DFT results

Ca2Ge (space group No. 62); PBE0; V/N 28.1 Å^3/atom [experiment: Ca2Ge (P63mc): volume 31.39 Å³/atom (diffraction)]
rock-salt YbAs; revTPSS; V/N 23.4 Å^3/atom [experiment: volume 23.12 Å³/atom (diffraction)]
CsCl-type TlBr; optB86b-vdW; V/N 31.1 Å^3/atom [experiment: volume 31.52 Å³/atom (diffraction)]
ferroelectric LiTaO3 (space group R3c); r2SCAN; V/N 10.5 Å^3/atom [experiment: volume 10.56 Å³/atom (diffraction)]
tetragonal Mn2B; r2SCAN; V/N 9.2 Å^3/atom [experiment: volume 9.29 Å³/atom (diffraction)]
Yb2Ni12P7 (space group No. 174); revPBE+D3; V/N 11.7 Å^3/atom [experiment: volume 12.36 Å³/atom (diffraction)]
type-I clathrate Ba4Cu3Ge20; RPBE; V/N 24.1 Å^3/atom [experiment: volume 22.53 Å³/atom (diffraction)]
ZrB12 (space group Fm-3m); r2SCAN+rVV10; V/N 7.8 Å^3/atom [experiment: volume 7.81 Å³/atom (140 K, diffraction)]
pyrite-type PtSb2; PBE+D3; V/N 22.6 Å^3/atom [experiment: volume 22.28 Å³/atom (diffraction)]
tetragonal Heusler Rh2FeSn; optB88-vdW; V/N 15.2 Å^3/atom
beta-Ga2Se3; HSE06; V/N 25.5 Å^3/atom [experiment: volume 24.56 Å³/atom (diffraction)]
Ba3NiTa2O9 (space group No. 164); PBEsol; V/N 13.3 Å^3/atom [experiment: volume 13.53 Å³/atom (diffraction)]
CeAl2 (space group No. 227); PBEsol; V/N 20.3 Å^3/atom [experiment: volume 21.74 Å³/atom (diffraction)]
CeRu4Sb12 (space group No. 204); revPBE+D3; V/N 22.9 Å^3/atom
Ba6BiB3S12 (space group No. 14); HSE06+D3; V/N 24.3 Å^3/atom [experiment: volume 25.68 Å³/atom (293 K, diffraction)]
CaFe4Sb12 (space group Im-3); HSEsol; V/N 22.4 Å^3/atom